Relaxed structures from a DFT study of B on O's site in LiTaO3 (R3c)

They can include metastable forms and reference structures, such as a clean host or a free molecule. Learned potentials proposed many of the starting structures, and made any amorphous part.

A periodic cell (BLi16O47Ta16, charge -1), relaxed in r2SCAN with forces of up to 0.28 eV/Å left:
80
Lattice="5.1374 -8.8982 0 -5.1374 -8.8982 0 -5.1374 -2.9661 -9.201" pbc="T T T"
Li -2.541 -16.277 -9.179
Li -5.065 -11.842 -9.171
Li -2.61 -7.432 -9.181
Ta -7.606 -10.406 -8.554
Ta -5.15 -14.805 -8.464
Ta -5.098 -5.927 -8.465
Ta -2.38 -10.584 -8.213
O -1.503 -12.235 -7.79
O -4.088 -19.661 -7.679
O -6.619 -11.715 -7.558
O -4.091 -16.13 -7.541
O -1.607 -15.102 -7.503
O -6.776 -15.017 -7.465
O -4.477 -13.319 -7.469
O -7.034 -8.891 -7.496
O -4.052 -7.283 -7.535
O -4.427 -4.466 -7.514
Li -4.818 -17.89 -7.45
O -4.136 -10.607 -7.418
O -1.736 -8.887 -7.164
Li -5.056 -8.906 -6.873
Li -2.575 -13.508 -6.824
Li -2.619 -4.312 -6.805
Ta -0.189 -11.748 -6.344
B -1.237 -9.948 -6.286
Ta -2.546 -16.341 -6.181
Ta -5.151 -11.858 -6.148
Ta -2.593 -7.294 -6.088
O -3.571 -17.673 -5.252
O -3.221 -14.822 -5.208
O -6.24 -13.152 -5.235
O -1.11 -13.159 -5.192
O -5.794 -10.306 -5.199
O -3.596 -8.667 -5.171
O -6.061 -7.596 -5.179
O -3.337 -5.833 -5.162
O -3.649 -3.13 -5.183
O -3.594 -12.117 -5.095
O -0.971 -7.443 -5.073
Li -0.061 -14.757 -4.569
Li 2.482 -10.426 -4.588
Li -2.707 -10.408 -4.514
Li -0.043 -5.816 -4.462
Ta -2.525 -13.39 -3.878
Ta -5.16 -8.878 -3.852
Ta 0.007 -8.835 -3.949
Ta -2.653 -4.372 -3.874
O 0.985 -10.174 -2.95
O -1.635 -9.193 -3.011
O -1.952 -2.85 -2.962
O -1.648 -17.937 -2.858
O -4.213 -13.586 -2.883
O -1.906 -11.857 -2.891
O -4.143 -10.226 -2.921
O 0.647 -7.379 -2.925
O -1.596 -5.673 -2.905
O -1.57 -14.715 -2.849
O 0.877 -13.523 -2.838
O -4.495 -7.375 -2.843
Li 0.018 -11.813 -2.279
Li -2.497 -7.408 -2.328
Li -0.031 -2.982 -2.266
Li 2.546 -7.42 -2.058
Ta -2.543 -10.411 -1.612
Ta 2.569 -10.361 -1.571
Ta 0.005 -14.83 -1.539
Ta 0.084 -5.917 -1.532
O -3.159 -8.844 -0.722
O -0.967 -7.317 -0.697
O -0.886 -1.782 -0.702
O -3.548 -11.72 -0.626
O 1.548 -11.688 -0.622
O -0.906 -10.585 -0.61
O 1.975 -8.864 -0.559
O -3.472 -6.095 -0.576
O -0.632 -4.446 -0.576
O -0.669 -13.325 -0.535
O 1.659 -6.184 -0.518
O -0.938 -16.103 -0.416
Li -5.037 -8.976 -0.025

A periodic cell (BLi16O47Ta16, charge -1), relaxed in r2SCAN with forces of up to 0.33 eV/Å left:
80
Lattice="5.1374 -8.8982 0 -5.1374 -8.8982 0 -5.1374 -2.9661 -9.201" pbc="T T T"
Li -7.635 -7.393 -9.179
Li -5.117 -3.064 -9.169
Li -2.598 -7.336 -9.146
Ta -2.637 -10.556 -8.592
Ta -5.106 -14.838 -8.47
Ta -7.637 -10.385 -8.482
Ta -5.076 -6.004 -8.449
Li -4.99 -17.831 -7.89
O -4.169 -19.546 -7.602
O -1.595 -11.805 -7.572
O -4.062 -16.174 -7.539
O -1.601 -15.049 -7.494
O -4.5 -13.328 -7.475
O -6.699 -11.752 -7.512
O -4.218 -10.589 -7.48
O -7 -8.872 -7.48
O -4.01 -7.25 -7.481
O -4.504 -4.385 -7.523
O -6.684 -15.238 -7.43
O -1.717 -9.237 -7.176
Li -2.534 -13.401 -6.855
Li -2.594 -4.586 -6.877
Li -5.045 -8.837 -6.84
Ta -2.547 -16.319 -6.164
Ta -5.158 -11.837 -6.159
Ta -0.014 -11.799 -6.236
Ta -2.338 -7.571 -6
B -1.052 -9.663 -5.937
O -3.18 -14.745 -5.232
O -6.184 -13.145 -5.19
O -1.011 -13.139 -5.195
O -3.542 -12.063 -5.16
O -5.818 -10.323 -5.19
O -3.645 -8.719 -5.163
O -6.035 -7.585 -5.175
O -3.184 -5.911 -5.173
O -3.597 -3.122 -5.154
O -3.471 -17.56 -5.12
O -0.928 -7.155 -4.794
Li -5.107 -5.916 -4.727
Li -5.003 -14.598 -4.483
Li 2.494 -10.377 -4.532
Li -2.704 -10.362 -4.425
Ta -0.134 -8.889 -4.163
Ta -2.526 -13.328 -3.889
Ta -5.163 -8.89 -3.857
Ta -2.606 -4.514 -3.895
O 0.97 -10.188 -2.99
O -1.947 -2.906 -2.953
O -1.662 -17.97 -2.873
O -1.584 -14.688 -2.89
O -4.195 -13.552 -2.903
O 0.881 -13.548 -2.89
O -1.904 -11.819 -2.898
O -4.174 -10.241 -2.89
O -1.677 -9.147 -2.879
O -4.473 -7.393 -2.856
O 0.623 -7.352 -2.848
O -1.617 -5.664 -2.75
Li -2.632 -16.344 -2.531
Li 0.008 -11.795 -2.331
Li -2.516 -7.443 -2.255
Li -0.018 -2.986 -2.17
Ta 2.531 -10.454 -1.681
Ta -0.008 -14.845 -1.609
Ta -2.559 -10.34 -1.593
Ta 0.069 -5.996 -1.608
O 1.52 -11.745 -0.651
O -3.573 -11.684 -0.601
O 1.845 -8.915 -0.597
O -3.197 -8.829 -0.63
O -0.989 -7.275 -0.599
O -0.578 -4.423 -0.568
O -0.993 -1.736 -0.635
O -0.983 -16.153 -0.54
O -0.664 -13.397 -0.509
O -0.952 -10.643 -0.547
O -3.539 -6.117 -0.528
O 1.691 -6.116 -0.501
Li -0.068 -8.959 -0.016

A periodic cell (BLi16O47Ta16, charge +1), relaxed in r2SCAN with forces of up to 0.46 eV/Å left:
80
Lattice="5.1374 -8.8982 0 -5.1374 -8.8982 0 -5.1374 -2.9661 -9.201" pbc="T T T"
Li -5.149 -11.819 -9.198
Li 0.003 -11.819 -9.022
Ta -5.167 -14.8 -8.456
Ta -7.715 -10.372 -8.453
Ta -2.579 -10.385 -8.465
Ta -5.113 -5.916 -8.484
O -4.2 -19.471 -7.462
O -4.136 -16.134 -7.534
O -1.65 -15.053 -7.523
O -6.804 -15.02 -7.518
O -4.464 -13.296 -7.521
O -6.688 -11.707 -7.536
O -4.229 -10.584 -7.522
O -7.048 -8.847 -7.484
O -1.919 -8.839 -7.516
O -4.148 -7.287 -7.536
O -4.494 -4.465 -7.467
O -1.562 -11.607 -7.401
Li -5.125 -17.762 -7.055
Li -2.5 -13.316 -6.931
Li -5.149 -8.931 -6.888
Li -2.583 -4.414 -6.86
Ta -2.566 -16.325 -6.225
Ta -5.142 -11.866 -6.189
Ta -2.646 -7.427 -6.229
Ta 0.027 -11.855 -6.052
O -1.071 -13.325 -5.312
O -0.942 -7.617 -5.254
O -3.337 -3.206 -5.296
O -3.644 -17.646 -5.249
O -3.267 -14.81 -5.186
O -6.098 -13.203 -5.222
O -3.497 -12.055 -5.2
O -5.794 -10.338 -5.225
O -3.629 -8.73 -5.227
O -6.107 -7.628 -5.184
O -3.201 -5.91 -5.208
Li 2.545 -10.385 -4.628
Li -2.699 -10.347 -4.569
Li -5.127 -5.943 -4.572
Li -0.035 -5.851 -4.583
Ta -2.551 -13.419 -4.002
B -0.424 -11.102 -4.012
Ta -0.059 -8.721 -3.961
Ta -5.189 -8.915 -3.881
Ta -2.558 -4.444 -3.904
O -1.564 -11.656 -3.214
O 0.655 -10.461 -3.154
O -1.749 -18.042 -2.964
O -4.118 -10.24 -2.954
O -1.48 -5.758 -2.964
O -1.556 -14.635 -2.901
O 0.967 -13.608 -2.906
O -4.129 -13.521 -2.874
O -1.697 -8.997 -2.916
O -4.533 -7.409 -2.897
O -1.941 -2.912 -2.905
O 0.705 -7.426 -2.799
Li -5.081 -11.883 -2.32
Li -2.565 -7.324 -2.262
Li 2.584 -7.408 -2.21
Li 0.103 -12.032 -2.021
Ta -0.007 -14.86 -1.57
Ta 2.608 -10.401 -1.563
Ta -2.559 -10.281 -1.6
Ta 0.017 -5.899 -1.557
O -3.574 -11.664 -0.672
O 1.533 -11.692 -0.652
O -1.007 -16.175 -0.604
O -0.631 -13.297 -0.625
O -0.942 -10.588 -0.623
O 1.919 -8.867 -0.628
O -3.222 -8.842 -0.601
O -1.017 -7.212 -0.605
O -3.501 -6.144 -0.595
O 1.661 -6.116 -0.587
O -0.658 -4.384 -0.618
O -0.954 -1.645 -0.583
Li -2.558 -13.336 -0.043
Li 2.559 -13.33 -0.014

A periodic cell (BLi16O47Ta16, atomic moments summing to 0.6 μB), relaxed in r2SCAN with forces of up to 0.34 eV/Å left:
80
Lattice="5.1374 -8.8982 0 -5.1374 -8.8982 0 -5.1374 -2.9661 -9.201" pbc="T T T"
Li -5.183 -11.898 -9.182
Li -7.67 -7.398 -9.17
Li -5.094 -3.025 -9.153
Ta -5.131 -14.825 -8.462
Ta -2.597 -10.545 -8.518
Ta -7.648 -10.385 -8.481
Ta -5.113 -5.998 -8.475
Li -5.018 -17.852 -7.929
O -4.157 -19.564 -7.595
O -1.603 -11.852 -7.602
O -4.475 -4.406 -7.587
O -4.096 -16.162 -7.535
O -6.759 -15.153 -7.497
O -1.607 -15.059 -7.493
O -4.498 -13.31 -7.482
O -6.677 -11.733 -7.512
O -4.199 -10.572 -7.462
O -7.021 -8.864 -7.48
O -4.029 -7.281 -7.514
O -1.619 -9.247 -7.003
Li -7.696 -13.383 -6.923
Li -5.092 -8.866 -6.857
Li -2.56 -13.415 -6.85
Ta -2.581 -16.332 -6.161
Ta 0.024 -11.913 -6.234
Ta -5.152 -11.852 -6.15
Ta -2.508 -7.416 -6.052
B -0.954 -9.894 -5.88
O -3.187 -14.757 -5.223
O -6.166 -13.173 -5.192
O -1.009 -13.168 -5.179
O -3.527 -12.061 -5.163
O -5.807 -10.33 -5.181
O -3.616 -8.714 -5.164
O -6.059 -7.603 -5.177
O -3.249 -5.877 -5.19
O -3.521 -3.129 -5.163
O -3.513 -17.604 -5.136
O -0.923 -7.317 -5.056
Li -0.032 -14.814 -4.616
Li 2.523 -10.371 -4.574
Li -5.055 -14.733 -4.486
Li -2.722 -10.363 -4.403
Ta -0.066 -8.905 -3.989
Ta -2.556 -13.328 -3.88
Ta -5.175 -8.887 -3.861
Ta -2.577 -4.45 -3.871
O 0.959 -10.224 -2.957
O -1.672 -17.968 -2.87
O -1.579 -14.673 -2.88
O -4.197 -13.537 -2.889
O 0.908 -13.532 -2.882
O -1.907 -11.8 -2.915
O -4.161 -10.217 -2.898
O -1.67 -9.117 -2.9
O -4.493 -7.375 -2.864
O 0.617 -7.301 -2.922
O -1.923 -2.898 -2.919
O -1.602 -5.709 -2.825
Li -2.629 -16.314 -2.406
Li -0.01 -11.828 -2.278
Li -2.531 -7.433 -2.261
Li 0.011 -2.976 -2.217
Ta 0.002 -14.827 -1.611
Ta -2.567 -10.358 -1.58
Ta 2.558 -10.429 -1.623
Ta 0.055 -5.975 -1.584
O -3.579 -11.696 -0.632
O 1.539 -11.71 -0.625
O -0.94 -10.612 -0.574
O 1.889 -8.864 -0.604
O -3.19 -8.828 -0.641
O -0.98 -7.279 -0.615
O -0.613 -4.416 -0.597
O -0.967 -1.729 -0.62
O -0.966 -16.082 -0.475
O -0.648 -13.347 -0.543
O -3.531 -6.108 -0.528
O 1.679 -6.125 -0.52
Li -2.595 -13.268 -0.053
